We ran PBE+D3(BJ) on Al1 Au1 F4 (space group Cmmm) and found that its average volume per atom is 14.4 Å³/atom. When Ge1 Sn7 (space group P-43m) is calculated with PET-OMat-S (machine-learned potential), the average volume per atom is 35.1 Å³/atom. We ran DFT-PBEsol on Ag2Cd (space group I4/mmm) (+0.75% biaxial strain in the (001) plane) and found that its average volume per atom is 17.8 Å³/atom. We ran GFN1-xTB (tight binding) on Si1 Sn1 (space group I-4m2) and found that its average volume per atom is 18.9 Å³/atom. We ran MACE-MPA-0 (machine-learned potential) on Al1 Bi1 O6 Ti2 (space group P4/mmm) (pressurized to 7.5 GPa) and found that its average volume per atom is 11.8 Å³/atom. We ran RPBE on F3 Li1 Na2 (space group P-3m1) (ε_biax = +1% in the (0001) plane) and found that its average volume per atom is 12.5 Å³/atom. We ran DFT-PBE on Ge1 Se1 Sn3 Te3 (space group R3m) (ε_biax = -3% in the (0001) plane) and found that its average volume per atom is 31.0 Å³/atom. When cristobalite-type germanium(IV) oxide (space group P4_12_12) is calculated with MACE-MPA-0 (machine-learned potential), the average volume per atom is 16.1 Å³/atom. Experimentally, GeO2 (P42/mnm) has a volume of 9.23 Å³/atom (diffraction). We ran PBE+D3(BJ) on I2 O2 Sr1 Zr1 (space group P4mm) and found that its average volume per atom is 23.1 Å³/atom. We ran CHGNet 0.3.0 (machine-learned potential) on Nb2Se5 (space group I4/mmm) (at 4 GPa) and found that its average volume per atom is 38.4 Å³/atom. We ran MACE-MPA-0 (machine-learned potential) on Al1 As1 Mg10 (space group Amm2) (+2.4% axial strain in the [010] direction) and found that its average volume per atom is 21.8 Å³/atom. When zinc tin trioxide (space group R32) is calculated with rigid-ion Morse (force field), the average volume per atom is 11.1 Å³/atom. We ran DFT-PBEsol on tetragonal perovskite lead(II) titanate (ε_biax = +1.2% in the (100) plane) and found that its average volume per atom is 12.8 Å³/atom. When unstrained PbTiO3 (P4mm) is measured, the volume is 12.63 Å³/atom (diffraction). We ran PET-MAD-S 1.6 (machine-learned potential) on B2 ScRu (space group Pm-3m) and found that its average volume per atom is 16.3 Å³/atom. In experiments on ScRu (Pm-3m), the volume is 16.43 Å³/atom (diffraction). When Bi3 Sb1 (space group Cm) (+1.5% axial strain in the [100] direction) is calculated with DFT-PBE, the average volume per atom is 35.9 Å³/atom. When 6H-zinc monosulfide (ε_biax = +1.6% in the (0001) plane) is calculated with PET-OMat-S (machine-learned potential), the average volume per atom is 20.7 Å³/atom. In experiments on unstrained ZnS (4-layer polytype, P63mc), the volume is 19.81 Å³/atom (diffraction). We ran PW91 on Al1 In1 P1 Sb1 (space group P3m1) and found that its average volume per atom is 28.4 Å³/atom. We ran DFT-PBEsol on Ga1 In1 N2 (space group C2/m) and found that its average volume per atom is 11.3 Å³/atom. We ran PBE+D3(BJ) on BiSbTe3 (space group R3m) (+2.25% uniaxial strain along [1-100]) and found that its average volume per atom is 32.6 Å³/atom. When Cu1 Mn1 P1 (space group Pnma) is calculated with PET-OMat-S (machine-learned potential), the average volume per atom is 12.1 Å³/atom. When Hf1 Zr1 (space group Cmmm) is calculated with RPBE, the average volume per atom is 23.2 Å³/atom. When GeSi2 (space group P3m1) is calculated with GFN1-xTB (tight binding), the average volume per atom is 22.7 Å³/atom. We ran CHGNet 0.3.0 (machine-learned potential) on La1 Pt2 Si2 (space group P4/nmm) and found that its average volume per atom is 18.5 Å³/atom. When niobium monoarsenide (space group I4_1md) is calculated with DFT-PBEsol, the average volume per atom is 17.2 Å³/atom. Measurements on NbAs (I41md) find a volume of 17.39 Å³/atom (diffraction). When Al3 Ga1 O6 (space group R3) is calculated with vdW-DF, the average volume per atom is 9.3 Å³/atom. When Cr1 Mo1 N3 Zr1 (space group P3m1) is calculated with DFT-r2SCAN (remark: not the ground state), the average volume per atom is 10.4 Å³/atom. When Al1 In1 O3 (space group R-3c) is calculated with PBE+D3, the average volume per atom is 10.2 Å³/atom. When diindium trioxide (space group R-3) is calculated with DFT-PBEsol, the average volume per atom is 13.4 Å³/atom. When In2O3 (R-3c) is measured, the volume is 12.61 Å³/atom (diffraction). When In4 N3 P1 (space group P-43m) is calculated with GFN1-xTB (tight binding), the average volume per atom is 19.6 Å³/atom. When NaMgAs (space group P4/nmm) is calculated with PET-OMat-S (machine-learned potential), the average volume per atom is 23.4 Å³/atom. In experiments on it, the volume is 23.18 Å³/atom (diffraction). We ran DFT-PBE on Mo1 N2 Ta1 (space group P-6) and found that its average volume per atom is 11.3 Å³/atom. When YAlN2 (space group R3m) (at 1.5 GPa) is calculated with DFT-PBEsol, the average volume per atom is 13.9 Å³/atom.